{"compound": "L12 MnNi3", "system": "transition: Curie", "method": "r2SCAN linear response, Monte Carlo", "Curie temperature by linear response [K]": 1525, "experiment": "Curie temperature 750 K (Cu3Au type, ordered state)"}
{"compound": "D03 Fe3Ni", "system": "transition: Curie", "method": "r2SCAN linear response, Monte Carlo", "Curie temperature by linear response [K]": 1723}
{"compound": "orthorhombic Co6InTi5", "space_group": "No. 65", "system": "transition: Curie", "method": "r2SCAN linear response, Monte Carlo", "Curie temperature by linear response [K]": 562}
{"compound": "trigonal Co3Ge2Mn", "space_group": "No. 164", "system": "transition: Curie", "method": "r2SCAN linear response, Monte Carlo", "Curie temperature by linear response [K]": 796}
{"compound": "L12 Fe3Ga", "space_group": "Pm-3m", "system": "transition: Curie", "method": "r2SCAN linear response, Monte Carlo", "Curie temperature by linear response [K]": 1463, "experiment": "Fe3Ga (Fm-3m): Curie temperature 720 K"}